With DFT-r2SCAN, we obtain for AlB2-type LuB2 (space group P6/mmm) a density of states within about 0.2 eV of the Fermi energy of 0.261 states/eV per atom, an average electron speed at the Fermi level of 7.269 10⁵ m/s, an orientationally averaged unscreened plasma frequency of 5.851 eV, an ω_p (basal plane) of 5.930 eV, an intraband plasma energy for polarisation parallel to the c axis of 5.690 eV and a ⟨ρλ⟩ (orientational average) of 10.89 10⁻¹⁶ Ω m².
With HSE06@PBE, we obtain for antifluorite Li2Se (+1.5% biaxial (001) strain at constant perpendicular cell length) a calculated lowest direct band-gap energy E_dir of 4.246 eV.
Calculations on hexagonal delafossite ScCuO2 with PET-OMAD-S (machine-learned potential) yield a bulk elastic modulus of 143 GPa.
With DFT-PBEsol, we obtain for NbRu2Al (space group #225) a Poisson's ratio (Hill) of 0.285, an aggregate compressional wave velocity V_P of 6.702 km/s, a S-wave velocity of the polycrystalline material of 3.678 km/s and a Debye temperature (elastic) of 502.2 K.
Calculations on BaMg2Bi2 (space group #164) with DFT (LDA) yield an elastic stiffness coefficient c33 of 65.24 GPa, an elastic stiffness coefficient c44 of 27.46 GPa, a Poisson's ratio (Hill) of 0.240, an aggregate compressional wave velocity V_P of 3.375 km/s, a S-wave velocity of the polycrystalline material of 1.973 km/s and a Debye temperature (elastic) of 204.5 K.
With DFT-PBEsol, we obtain for B3N2As (space group #119) (-1% uniaxial deformation along [100]) a lowest q = 0 optical phonon frequency ν_opt (minus sign if imaginary) of 254.6 cm-1, a mean phonon thermal conductivity κ_ph at a temperature of 300 K of 123.5 W/(m K), a κ_L (⊥ c, 300 K) of 152.4 W/(m K) and an isotopically pure lattice thermal conductivity κ_pure at 300 K, averaged over x, y and z of 128.2 W/(m K).
Calculations on ordered ZnSe0.5Te0.5 (space group #160) with PET-OMAD-S (machine-learned potential) (remark: without LO-TO splitting) yield a highest optical phonon frequency at Γ of 211 cm-1.
Calculations on tetragonal YPO4 with HSE06@PBE yield a calculated E_g of 8.09 eV. In the lab, it shows an optical gap of 8.55 eV (powder, 7 K, exciton peak in VUV luminescence excitation spectrum).